Simulation summary

PET-OMat-S (machine-learned potential) predicts that Pt6SnTa (P4/mmm) (-4.5% biaxial strain in the (001) plane) has a mean atomic volume of 15.8 Å³/atom. r2SCAN predicts that Al4Co2NiRu (P4/mmm) (+1.2% biaxial strain in the (100) plane) (remark: doubtful) has a mean atomic volume of 12.2 Å³/atom. PBEsol gives PbTe2Zn (P4/mmm) a mean atomic volume of 26.4 Å³/atom. r2SCAN+rVV10 gives Ti2WMoSe8 (Cm) a mean atomic volume of 21.4 Å³/atom. As measured, unstrained SrTa2O6 (Pnma) has a volume of 13.12 Å³/atom (diffraction). MACE-MPA-0+D3(BJ) (machine-learned potential) predicts that SrTa2O6 (P-31m) (+2.4% biaxial strain in the (10-10) plane) has a mean atomic volume of 15.0 Å³/atom. PET-OMat-S (machine-learned potential) gives ordered MgS0.25Se0.5Te0.25 (Ama2) a mean atomic volume of 27.7 Å³/atom. In the lab, unstrained IrNb3 (Pm-3n) shows a volume of 16.92 Å³/atom (diffraction). r2SCAN gives A15 IrNb3 (-0.5% uniaxial strain along [111]) a mean atomic volume of 17.0 Å³/atom. PET-MAD-S 1.6 (machine-learned potential) gives PbCd4S5 (I4/mmm) a mean atomic volume of 21.5 Å³/atom. r2SCAN predicts that Au3Cu7 (C2/m) has a mean atomic volume of 13.4 Å³/atom. EAM (force field) gives Al3CuNiPtZr3 (P-6) a mean atomic volume of 17.2 Å³/atom. optPBE-vdW predicts that GeI3 (R-3) has a mean atomic volume of 45.1 Å³/atom. PBEsol predicts that Cs2AgBiBr6 (cesium silver bismuth bromide) (Fm-3m) (+3% biaxial strain in the (111) plane) has a mean atomic volume of 35.9 Å³/atom.